Computed values

Cu3La2PdZn4 (space group P-4m2), cobalt-on-copper substitution (Co(Cu)) (5-fold site), sublattice concentration 1/12 | r2SCAN meta-GGA | a-axis lattice constant 4.281 angstrom | c-axis length 9.996 angstrom | mean dopant–neighbour distance over the 5 closest atoms 2.463 angstrom | relative change in volume per atom -0.629 %
La4O2PdSe (space group P2/m) | DFT (PBEsol) | a-axis lattice constant 6.982 angstrom | lattice constant b 3.831 angstrom | c-axis length 6.744 angstrom | volumetric mass density 7.496 g/cm3 | average nearest-neighbor distance 2.693 angstrom | mean interatomic distance between oxygen and its 6 nearest neighbouring atoms 2.609 angstrom
Ag2TeS3 (space group Cc) | HSE06 hybrid DFT | a-axis lattice constant 6.856 angstrom | lattice constant b 11.66 angstrom | c-axis length 8.013 angstrom | volumetric mass density 4.991 g/cm3 | average nearest-neighbor distance 2.423 angstrom | lattice angle β of the conventional cell 114.0 deg; vs measured: a = 6.783, b = 11.567, c = 7.693 Å (single crystal, 300 K, single-crystal X-ray diffraction, on the paper's own axes)
In2PdZr (space group P4/mmm), cadmium-on-indium substitution (Cd(In)), sublattice concentration 1/16 | r2SCAN meta-GGA | a-axis lattice constant 3.231 angstrom | c-axis length 7.519 angstrom | mean dopant–neighbour distance over the 13 closest atoms 3.074 angstrom | relative change in volume per atom -0.119 %
CsHg2InSe4 (space group I222) | DFT (PBEsol) | a-axis lattice constant 6.840 angstrom | lattice constant b 8.374 angstrom | c-axis length 9.201 angstrom
RbYS2 (space group R-3m), K on the Rb site, 1 of 7 replaced | r2SCAN meta-GGA | a-axis lattice constant 4.063 angstrom | c-axis length 22.84 angstrom | mean dopant–neighbour distance over the 6 closest atoms 3.288 angstrom | relative change in volume per atom -0.676 %
NbPtS4 (space group P-3m1), antimony-on-sulfur substitution (Sb(S)) (next to 3 Nb), sublattice concentration 1/16 | r2SCAN+D3(BJ) | a-axis lattice constant 3.473 angstrom | c-axis length 11.18 angstrom | mean dopant–neighbour distance over the 3 closest atoms 2.851 angstrom | relative change in volume per atom 0.934 %
CaCu2Mg2 (space group Cmc2_1) | r2SCAN meta-GGA | a-axis lattice constant 4.204 angstrom | lattice constant b 18.07 angstrom | c-axis length 5.425 angstrom | volumetric mass density 3.479 g/cm3 | average nearest-neighbor distance 2.668 angstrom | shortest interatomic distance 2.555 angstrom
AgCl6KRu (space group P312), selenium-on-chlorine substitution (Se(Cl)), doped with 16.7% selenium | r2SCAN meta-GGA | a-axis lattice constant 6.426 angstrom | c-axis length 7.369 angstrom | average distance from the dopant site to its nearest neighbor 2.244 angstrom | relative change in volume per atom 2.033 %
Fr2I6Th (space group P-3m1) | HSE06 hybrid DFT | a-axis lattice constant 8.662 angstrom | c-axis length 7.164 angstrom | volumetric mass density 5.135 g/cm3 | average nearest-neighbor distance 3.323 angstrom | shortest interatomic distance 3.064 angstrom
LaN6Y5 (space group C2/m), scandium-on-yttrium substitution (Sc(Y)) (site 2 of 3), sublattice concentration 1/20 | r2SCAN meta-GGA | a-axis lattice constant 6.072 angstrom | lattice constant b 10.52 angstrom | c-axis length 6.061 angstrom | mean dopant–neighbour distance over the 6 closest atoms 2.399 angstrom | relative change in volume per atom -0.824 %
rock-salt OSr, cerium-on-strontium substitution (Ce(Sr)), sublattice concentration 1/16 | DFT (PBEsol) | a-axis lattice constant 5.120 angstrom | mean dopant–neighbour distance over the 6 closest atoms 2.434 angstrom | relative change in volume per atom -0.786 %
vacancy-ordered double perovskite Br6Cs2Te | HSE06 hybrid DFT | a-axis lattice constant 11.21 angstrom | volumetric mass density 4.117 g/cm3 | average nearest-neighbor distance 2.984 angstrom | shortest interatomic distance 2.704 angstrom; vs measured: a = 10.873 Å (diffraction)
BaTiO3 (space group Amm2), Ce substituting for Ba, 1 in 6 | DFT (PBEsol) | a-axis lattice constant 3.954 angstrom | lattice constant b 5.593 angstrom | c-axis length 5.597 angstrom | mean dopant–neighbour distance over the 12 closest atoms 2.720 angstrom | relative change in volume per atom -2.412 %
AgSr4 (space group I4/m) | r2SCAN meta-GGA | a-axis lattice constant 10.53 angstrom | c-axis length 4.054 angstrom | volumetric mass density 3.385 g/cm3 | average nearest-neighbor distance 3.428 angstrom | shortest interatomic distance 3.428 angstrom
C4NbTa7 (space group P3m1) | r2SCAN meta-GGA | a-axis lattice constant 3.112 angstrom | c-axis length 19.80 angstrom
A15 IrTi3, gold-on-iridium substitution (Au(Ir)), sublattice concentration 1/8 | r2SCAN meta-GGA | a-axis lattice constant 5.011 angstrom | mean dopant–neighbour distance over the 12 closest atoms 2.844 angstrom | relative change in volume per atom 0.692 %
Al6P5Sb (space group C2) | r2SCAN meta-GGA | a-axis lattice constant 12.49 angstrom | lattice constant b 5.588 angstrom | c-axis length 7.909 angstrom
2H-SnS2 (space group P-3m1), Br substituting for S, 1 in 18 | r2SCAN+D3(BJ) | a-axis lattice constant 3.678 angstrom | c-axis length 6.049 angstrom | mean dopant–neighbour distance over the 3 closest atoms 2.859 angstrom | relative change in volume per atom 2.930 %
Hf2Rh3Y (space group P4/mmm) | r2SCAN meta-GGA | a-axis lattice constant 3.243 angstrom | c-axis length 10.44 angstrom | volumetric mass density 11.41 g/cm3 | average nearest-neighbor distance 2.802 angstrom | shortest interatomic distance 2.718 angstrom
AcNa2SbTe4 (space group P2/m), selenium-on-tellurium substitution (Se(Te)) (next to 1 Ac, 3 Na and 2 Sb), sublattice concentration 1/16 | r2SCAN meta-GGA | a-axis lattice constant 7.952 angstrom | lattice constant b 4.587 angstrom | c-axis length 7.961 angstrom | mean dopant–neighbour distance over the 6 closest atoms 3.122 angstrom | relative change in volume per atom -1.033 %
Sr4CaCdN2Bi2 (space group P4/mmm) | DFT (PBEsol) | a-axis lattice constant 5.252 angstrom | c-axis length 9.221 angstrom | volumetric mass density 6.196 g/cm3 | average nearest-neighbor distance 2.659 angstrom | mean interatomic distance between nitrogen and its 6 nearest neighbouring atoms 2.520 angstrom
cubic CaSiO3 perovskite (space group Pm-3m), Ti substituting for Ca, 1 in 8 | r2SCAN meta-GGA | a-axis lattice constant 3.566 angstrom | mean dopant–neighbour distance over the 12 closest atoms 2.511 angstrom | relative change in volume per atom -0.411 %
Au2CaMg2 (space group I4/mmm), hafnium-on-calcium substitution (Hf(Ca)), sublattice concentration 1/5 | r2SCAN meta-GGA | a-axis lattice constant 4.132 angstrom | c-axis length 12.61 angstrom | mean dopant–neighbour distance over the 8 closest atoms 3.017 angstrom | relative change in volume per atom -3.132 %
Ta2WCu, (110) film, about 9 Å thick | DFT (PBEsol) | a-axis lattice constant 4.580 angstrom | lattice constant b 5.970 angstrom | average nearest-neighbor distance 2.667 angstrom | thickness between the outermost atoms 6.837 angstrom
As2Ga3In2Sb3 (space group Cm), nitrogen-on-arsenic substitution (N(As)) (next to 4 Ga), sublattice concentration 1/6 | r2SCAN meta-GGA | a-axis lattice constant 14.08 angstrom | lattice constant b 4.270 angstrom | c-axis length 10.45 angstrom | mean dopant–neighbour distance over the 4 closest atoms 2.069 angstrom | relative change in volume per atom -4.161 %
MnFe2Si (space group Fm-3m), Au substituting for Fe, 1 in 16 | DFT (PBEsol) | a-axis lattice constant 5.573 angstrom | mean dopant–neighbour distance over the 8 closest atoms 2.526 angstrom | relative change in volume per atom 2.797 %
AlLuPt (space group Pnma) | r2SCAN meta-GGA | a-axis lattice constant 6.731 angstrom | lattice constant b 4.351 angstrom | c-axis length 7.665 angstrom | volumetric mass density 11.75 g/cm3 | average nearest-neighbor distance 2.648 angstrom | shortest interatomic distance 2.566 angstrom
IMo4S2Se13Ta4 (space group Cm) | r2SCAN+D3(BJ) | a-axis lattice constant 11.70 angstrom | lattice constant b 6.749 angstrom | c-axis length 14.24 angstrom
CGe3Y5 (space group P6_3/mcm) | r2SCAN meta-GGA | a-axis lattice constant 8.486 angstrom | c-axis length 6.509 angstrom
Cu2La2Mg (space group P4/mbm) | r2SCAN meta-GGA | a-axis lattice constant 7.974 angstrom | c-axis length 3.872 angstrom; vs measured: a = 7.921, c = 3.963 Å (diffraction)
Ba3Y4O9 (space group R3), La substituting for Ba (site 3 of 3), 16.7% La | HSE06 hybrid DFT | a-axis lattice constant 6.049 angstrom | c-axis length 25.50 angstrom | mean dopant–neighbour distance over the 3 closest atoms 2.377 angstrom | relative change in volume per atom -0.728 %